Computed values

[DFT-LDA] tetragonal TiPbO3, uniaxial strain ∥ [110]: +1.5%: cell volume per atom = 12.0 Å³ per atom [experimental value: unstrained TiPbO3 (P4mm): volume = 12.66 Å³/atom (90 K, diffraction)]
[DFT (PBE)] Ba2ZrTiO6 in Fm-3m: theoretical energy band gap = 2.21 eV [experimental value: Ba2ZrTiO6 (alloy, Pm-3m): band gap = 3.3 eV (diffuse reflectance)]
[PBE+D3(BJ)] vanadium molybdenum selenide VMoSe4 in P21/m, No. 11: E_form = -0.62 eV per atom
[PBE0@PBE] BiSeBr in Pnma, No. 62: theoretical energy band gap = 2.72 eV [experimental value: optical gap = 1.54 eV (light polarised E perpendicular to c)]
[rigid-ion Morse (force field)] magnesium zinc oxide Mg5ZnO6 in P2/m, No. 10, applied [001]–[100] shear of +1.5%: E_strained − E_unstrained = 0.656 meV/atom, stress in shear = 1.479 GPa
[DFT (PBE)] K2NaAlAs2 in Ibam (remark: without LO-TO splitting): highest Γ-point phonon frequency = 314 cm⁻¹
[SevenNet-0 (machine-learned potential)] InScSi2O7 in C2, No. 5: G_VRH = 60.98 GPa, E_Hill = 161.2 GPa, VRH Poisson's ratio = 0.321, v_L (polycrystal) = 7.537 km/s, polycrystalline shear wave velocity = 3.868 km/s, Debye temperature Θ_D from the average sound velocity = 561.1 K
[DFT (PBE)] Ru2FePb in Fm-3m (remark: doubtful): DOS within ~0.2 eV of E_F = 0.548 states/eV per atom, DOS spin polarization near E_F = 46.81 %
[DFT (PBE)] HfWN in Cmmm (remark: doubtful): unit cell dimension b = 7.687 Å
[DFT (PBEsol)] W3S4Se2, sheet, +3% uniaxial strain along the shortest lattice vector (remark: doubtful): electron affinity (EA) = 3.63 eV
[DFT (PBEsol)] lithium bismuth oxide LiBiO3 in R-3c, No. 167, lattice parameters set to LiNbO3 values: K_0 = 198 GPa
[DFT-LDA] CaCu5-type Ni5La, +1% biaxial strain parallel to (0001), zero out-of-plane strain: net magnetization = 0.21 μB per atom